Experimentally, VBO3 (R-3c) has a saturation moment per atom of 0.362 μB (single crystal, static magnetisation). When calcite-type vanadium borate is calculated with vdW-DF2, the total magnetic moment per atom is 0.40 μB/atom.

In experiments on GdN (Fm-3m), the saturation moment per atom is 3.3 μB (0 K). We ran rev-vdW-DF2 on B1 gadolinium nitride and found that its total magnetic moment per atom is 3.50 μB/atom.

When thorium sesquisulfide (#62) is calculated with DFT-PBEsol, the total magnetic moment per atom is 0.00 μB/atom.

When D022 VNi3 is calculated with optB88-vdW, the total magnetic moment per atom is 0.00 μB/atom.

We ran BEEF-vdW on Na2IrO3 (C2/m) and found that its total magnetic moment per atom is 0.17 μB/atom.

When Fe4N (Pm-3m) is measured, the saturation moment per atom is 1.8 μB (γ', 0 K). We ran OFR2 on gamma′-tetrairon nitride (#221) and found that its total magnetic moment per atom is 2.05 μB/atom.

We ran AM05 on Ni3S4 (Fd-3m) and found that its total magnetic moment per atom is 0.00 μB/atom.

When La3Se4 (I-43d) is calculated with MS2, the total magnetic moment per atom is 0.00 μB/atom.

We ran vdW-DF3-opt2 on Sc5Sn3 (#193) and found that its total magnetic moment per atom is 0.00 μB/atom.

We ran revTPSS on Pd2TiIn (#225) and found that its total magnetic moment per atom is 0.00 μB/atom.

We ran optB86b-vdW on monoclinic cerium(III) phosphate and found that its total magnetic moment per atom is 0.17 μB/atom.

When VCo3 (#194) is calculated with r2SCAN+D3, the total magnetic moment per atom is 0.47 μB/atom.